Simulation summary

With HSE06, we obtain for Bi2LuYO8 [P-1] (2/2 superlattice) (remark: doubtful: the cell may not be fully relaxed) a calculated band gap Eg of 2.4 eV. With HSE12, we obtain for Ga3In3As2Sb4 [C222] (2/2 superlattice) a calculated band gap Eg of 0.0 eV. With HSE06, we obtain for HfGe [Pnma] a calculated band gap Eg of 0.0 eV. In experiments on it, the band gap is 0 eV (metallic, no gap). With r2SCAN, we obtain for RuTaGe [Pnma] a calculated band gap Eg of 0.0 eV.